crystal & symmetry & case & functional & result & measured \\
\hline
Zr$_6$PdIn & Pm$\bar{3}$ & - & r²SCAN & length of lattice vector a 5.551 Å & - \\
YMnAu4 & P4/mmm & - & r²SCAN & length of lattice vector a 3.579 Å; lattice constant c 8.873 Å; volumetric mass density 13.62 g/cm^3; mean nearest-neighbour distance 2.826 Å; shortest interatomic distance 2.740 Å & - \\
RuNiAl$_{12}$ & Amm2 & - & r²SCAN & length of lattice vector a 8.766 Å; unit cell dimension b 7.468 Å; lattice constant c 6.502 Å & - \\
PtNi2CuAl4 & Pmmm & Mn substituting for Ni (site 2 of 2), 1 in 8 & GGA-PBEsol & length of lattice vector a 2.931 Å; unit cell dimension b 5.838 Å; lattice constant c 5.925 Å; avg. dopant–NN distance (8 neighbors) 2.474 Å; ΔV$_{atom}$/V$_{atom}$ 0.047 % & - \\
Mg$_2$SiO$_4$ & P$\bar{3}$m1 & Ta incorporated on the Mg sublattice (site 1 of 2), substituted fraction x = 1/8 & HSE & length of lattice vector a 6.057 Å; lattice constant c 4.743 Å; avg. dopant–NN distance (6 neighbors) 2.276 Å; ΔV$_{atom}$/V$_{atom}$ 3.040 % & - \\
rhombohedral double perovskite Ba$_2$BiTaO$_6$ & - & - & GGA-PBEsol & length of lattice vector a 6.074 Å; lattice constant c 14.58 Å & - \\
YSc$_2$InC & P4/mmm & - & r²SCAN & length of lattice vector a 4.587 Å; lattice constant c 4.861 Å; volumetric mass density 4.962 g/cm^3; mean nearest-neighbour distance 2.511 Å; mean In–neighbor distance (12 nearest neighbors) 3.309 Å & - \\
MgScHfFe & P4mm & - & r²SCAN & length of lattice vector a 3.066 Å; lattice constant c 8.209 Å; volumetric mass density 6.534 g/cm^3; mean nearest-neighbour distance 2.758 Å; shortest interatomic distance 2.631 Å & - \\
TiAu$_2$ & I4/mmm & Bi incorporated on the Ti sublattice, substituted fraction x = 1/9 & r²SCAN & length of lattice vector a 3.478 Å; lattice constant c 8.638 Å; avg. dopant–NN distance (10 neighbors) 2.916 Å; ΔV$_{atom}$/V$_{atom}$ 3.210 % & - \\
Fr$_2$PtH$_2$ & I4/mmm & - & r²SCAN & length of lattice vector a 4.519 Å; lattice constant c 13.62 Å; volumetric mass density 7.684 g/cm^3; mean nearest-neighbour distance 2.279 Å; shortest interatomic distance 1.663 Å & - \\
SrNiGe$_3$ & I4mm & Co incorporated on the Ni sublattice, substituted fraction x = 1/5 & r²SCAN & length of lattice vector a 4.358 Å; lattice constant c 9.977 Å; avg. dopant–NN distance (5 neighbors) 2.348 Å; ΔV$_{atom}$/V$_{atom}$ -0.258 % & - \\
ordered Hf$_{0.5}$Zr$_{0.5}$AuGe$_2$ & P4mm & Ga incorporated on the Ge sublattice (next to 4 Au and 4 Hf), substituted fraction x = 1/16 & r²SCAN & length of lattice vector a 3.915 Å; lattice constant c 9.380 Å; avg. dopant–NN distance (8 neighbors) 2.804 Å; ΔV$_{atom}$/V$_{atom}$ -0.005 % & - \\
Au$_3$Cu$_7$ & C2/m & - & r²SCAN & length of lattice vector a 13.63 Å; unit cell dimension b 3.763 Å; lattice constant c 5.334 Å; volumetric mass density 12.87 g/cm^3; mean nearest-neighbour distance 2.611 Å; β angle of the conventional unit cell 102.2 degrees & - \\
Cr$_3$N & P6$_3$22 & - & r²SCAN & length of lattice vector a 4.633 Å; lattice constant c 4.305 Å; volumetric mass density 7.055 g/cm^3; mean nearest-neighbour distance 1.904 Å; shortest interatomic distance 1.904 Å & - \\
Ga7P3Sb4 & Cm & Cd substituting for Ga (site 1 of 7), 1 in 21 & r²SCAN & length of lattice vector a 7.151 Å; unit cell dimension b 4.129 Å; lattice constant c 24.02 Å; avg. dopant–NN distance (4 neighbors) 2.712 Å; ΔV$_{atom}$/V$_{atom}$ 0.617 % & - \\
ordered InP$_{0.25}$As$_{0.75}$ & P222$_1$ & Sn incorporated on the As sublattice (site 3 of 3), substituted fraction x = 1/12 & r²SCAN & length of lattice vector a 6.053 Å; unit cell dimension b 12.30 Å; lattice constant c 6.059 Å; avg. dopant–NN distance (4 neighbors) 2.771 Å; ΔV$_{atom}$/V$_{atom}$ 1.542 % & - \\
TaSSe & - & sheet & r²SCAN & length of lattice vector a 3.406 Å; thickness excluding van der Waals radii 3.202 Å & - \\
Au$_8$Sn & I4/mmm & Bi incorporated on the Sn sublattice, substituted fraction x = 1/8 & r²SCAN & length of lattice vector a 8.935 Å; lattice constant c 4.104 Å; avg. dopant–NN distance (12 neighbors) 3.034 Å; ΔV$_{atom}$/V$_{atom}$ 0.506 % & - \\
PtSTe & C2/m & - & r²SCAN+rVV10 & length of lattice vector a 12.06 Å; unit cell dimension b 3.815 Å; lattice constant c 6.567 Å & - \\
Mg$_6$TiO$_8$ & Fm$\bar{3}$m & Ga incorporated on the Mg sublattice, doped with 16.7% gallium & r²SCAN & length of lattice vector a 8.423 Å; avg. dopant–NN distance (6 neighbors) 2.053 Å; ΔV$_{atom}$/V$_{atom}$ -0.133 % & - \\
Mn$_2$RuZnN & P4/mmm & Mg incorporated on the Zn sublattice, substituted fraction x = 1/8 & GGA-PBEsol & length of lattice vector a 3.770 Å; lattice constant c 3.999 Å; avg. dopant–NN distance (12 neighbors) 2.754 Å; ΔV$_{atom}$/V$_{atom}$ 0.508 % & - \\
D03 V$_3$Al & - & - & r²SCAN & length of lattice vector a 6.029 Å & a = 6.144 Å (D03 (pseudo-Heusler), synchrotron x-ray diffraction) \\
LuCo$_3$ & C2/m & Ni incorporated on the Co sublattice (site 2 of 3), substituted fraction x = 1/27 & GGA-PBEsol & length of lattice vector a 8.382 Å; unit cell dimension b 4.838 Å; lattice constant c 8.398 Å; avg. dopant–NN distance (6 neighbors) 2.397 Å; ΔV$_{atom}$/V$_{atom}$ -0.007 % & - \\
YPt$_2$B & P3$_2$12 & Pd incorporated on the Pt sublattice, substituted fraction x = 1/18 & r²SCAN & length of lattice vector a 5.325 Å; lattice constant c 7.955 Å; avg. dopant–NN distance (2 neighbors) 2.113 Å; ΔV$_{atom}$/V$_{atom}$ -0.014 % & - \\
NaHCN2 & Pbcm & - & GGA-PBEsol & length of lattice vector a 3.442 Å; unit cell dimension b 10.38 Å; lattice constant c 6.482 Å & a = 3.531, b = 10.358, c = 6.486 Å (diffraction, on the paper's own axes) \\
ScCr$_2$Ga$_4$ & I4/mmm & - & r²SCAN & length of lattice vector a 6.382 Å; lattice constant c 5.035 Å; volumetric mass density 6.927 g/cm^3; mean nearest-neighbour distance 2.552 Å; shortest interatomic distance 2.518 Å & - \\
In4AlP2As3 & Imm2 & Ge substituting for P (next to 4 In), 1 in 6 & r²SCAN & length of lattice vector a 4.179 Å; unit cell dimension b 4.206 Å; lattice constant c 30.01 Å; avg. dopant–NN distance (4 neighbors) 2.597 Å; ΔV$_{atom}$/V$_{atom}$ 0.822 % & - \\
Hf$_2$TiS$_4$Se$_2$ & P$\bar{3}$m1 & - & r²SCAN+D3(BJ) & length of lattice vector a 3.601 Å; lattice constant c 17.73 Å & - \\
CsBiN & C2/m & As incorporated on the N sublattice, substituted fraction x = 1/8 & r²SCAN & length of lattice vector a 9.524 Å; unit cell dimension b 5.431 Å; lattice constant c 9.378 Å; average nearest-neighbor distance at the doped site 1.699 Å; ΔV$_{atom}$/V$_{atom}$ 2.566 % & - \\
Zn$_4$As$_2$Se & Cmcm & - & GGA-PBEsol & length of lattice vector a 6.516 Å; unit cell dimension b 11.16 Å; lattice constant c 7.969 Å & - \\
WZn6 & Fm-3m & Mg substituting for Zn, 1 in 24 & r²SCAN & length of lattice vector a 7.643 Å; avg. dopant–NN distance (10 neighbors) 2.753 Å; ΔV$_{atom}$/V$_{atom}$ 1.085 % & - \\
TiCoAs & Pnma & - & r²SCAN & length of lattice vector a 6.201 Å; unit cell dimension b 3.679 Å; lattice constant c 6.988 Å; volumetric mass density 7.571 g/cm^3; mean nearest-neighbour distance 2.412 Å; shortest interatomic distance 2.325 Å & - \\